With LDA, we obtain for TiSi3O8 in P3m1 ((10-10) biaxial strain, ε = +1.5%) a hole effective mass (harmonic mean over directions) of 1.422 m0.

With LDA+SOC, we obtain for WS2 in P63/mmc a lowest optical phonon frequency at Γ (imaginary shown as negative) of 28.12 cm^-1.

Calculations on InSc3O6 in Pm (8 GPa) with GLLB-SC (remark: doubtful) yield a hole effective mass (harmonic mean over directions) of 1.705 m0.

Calculations on ZrMoC2 in P4/mmm ((001) biaxial strain, ε = -0.75%) with MS2 yield a calculated band gap E_g of 0.00 eV.

Calculations on CuSnO3 in R-3 with SevenNet-0 (machine-learned potential) yield a c11 of 207.2 GPa, a c12 of 196.8 GPa, a c13 of 114.2 GPa, a c33 of 180.7 GPa and a c44 of -78.05 GPa.

Calculations on GaAlO3 in R3c ((0001) biaxial strain, ε = -3%) with PBE yield an average volume per atom of 9.0 Å³ per atom.

With PBE, we obtain for TaVO5 in P21/m (under uniaxial strain of -1% in the [100] direction) a hole effective mass (harmonic mean over directions) of 2.412 m0.

With AM05, we obtain for ZrSiC2 in R3m an effective mass of electrons of 0.50 m0.

With rev-vdW-DF2, we obtain for orthorhombic GeS in Pnma (remark: doubtful: the k-points may have missed a band edge, or a crossing of bands) a hole effective mass (harmonic mean over directions) of 0.527 m0. Experiment gives it a hole mass of 1.59 m_e (orthorhombic layered, along b, 77 K, ARPES).

With PBEsol, we obtain for LaTaO4 in I-4m2 (under uniaxial strain of -0.5% in the [110] direction) a calculated band gap E_g of 2.31 eV.

With PET-OMAD-S (machine-learned potential), we obtain for PdAu4Cu3Sn4 in C2/m (+1.6% axial strain along [010] at fixed cross-section) a ΔE vs. the undeformed cell of 2.295 meV atom⁻¹ and a σ_uniaxial (tensile > 0) of 2.534 GPa.

With PBEsol, we obtain for cubic Cs2NaFeF6 in Fm-3m a maximum local spin moment of 4.115 Bohr magnetons.